B2 LuIr in Pm-3m, +0.5% biaxial strain in the (001) plane; GGA-PBEsol; volume per atom 18.3 A^3/atom; vs experimental value: unstrained LuIr (Pm-3m): volume 18.46 Å³/atom (diffraction)
RuGe in Pm-3m, -2.4% uniaxial strain along [001]; GGA-PBEsol; energy relative to the unstrained structure 9.708 meV atom⁻¹; σ (uniaxial, tension positive) -9.688 GPa